First-principles data

vdW-DF-cx run on GaAl3SbAs3 (space group No. 160) finished: directionally averaged hole effective mass (harmonic mean) = 0.178 mₑ
mBEEF run on gallium tantalate (space group No. 216) finished: calculated direct gap E_g,dir = 5.209 eV
DFT-r2SCAN run on chalcopyrite silver aluminium selenide finished: G_VRH = 17.72 GPa, polycrystalline Young's modulus (Hill) = 48.37 GPa, single-crystal elastic constant C11 = 78.85 GPa, single-crystal elastic constant C12 = 51.28 GPa, single-crystal elastic constant C13 = 51.90 GPa, single-crystal elastic constant C33 = 69.89 GPa
DFT (LDA) run on Fe3Ge (space group Pm-3m), -3% uniaxial strain along [111], other dimensions held finished: density of states within about 0.2 eV of the Fermi energy = 0.982 states/eV per atom, ⟨v_F⟩ = 1.962 10⁵ m/s, spin polarization P close to the Fermi level = -61.58 %, largest single-site spin moment (m_max) = 2.061 Bohr magnetons; vs experiment: unstrained Fe3Ge (Pm-3m): ordered moment = 2.2 μB (for Fe, magnetization and Mossbauer spectroscopy)
MACE-MPA-0 (machine-learned potential) run on Ag4Au4Ge (space group No. 139) finished: bulk modulus = 94 GPa
WC run on ordered Mg0.5Zn0.5Zr (space group No. 99) finished: ΔH_f = -0.12 eV/atom
DFT-PBEsol run on NaBTiO4 (space group No. 82) finished: G_VRH = 33.56 GPa, polycrystalline Young's modulus (Hill) = 84.92 GPa, single-crystal elastic constant C11 = 112.5 GPa, single-crystal elastic constant C12 = 27.00 GPa, single-crystal elastic constant C13 = 38.96 GPa
DFT-r2SCAN run on Li2AgAsS4 (space group No. 121), under biaxial strain of +3% in the (100) plane finished: lowest q = 0 optical phonon frequency ν_opt (minus sign if imaginary) = 51.87 cm^-1, average electronic part of the relative permittivity = 5.265, n_avg (long-wavelength limit, mean over directions) = 2.295
DFT-PBEsol run on RbAgO2 (space group C2/c) (remark: without LO-TO splitting) finished: highest optical phonon frequency at Γ = 590 cm^-1
LAK run on SrPb2SnO (space group No. 123) finished: mean atomic volume = 27.3 Å3/atom
TASK run on LiGeP (space group No. 160) finished: calculated direct gap E_g,dir = 2.369 eV
SevenNet-0 (machine-learned potential) run on CaIn2PbBr6 (space group No. 146), ε_[0001] = +1.5%, uniaxial finished: mean atomic volume = 37.8 Å3/atom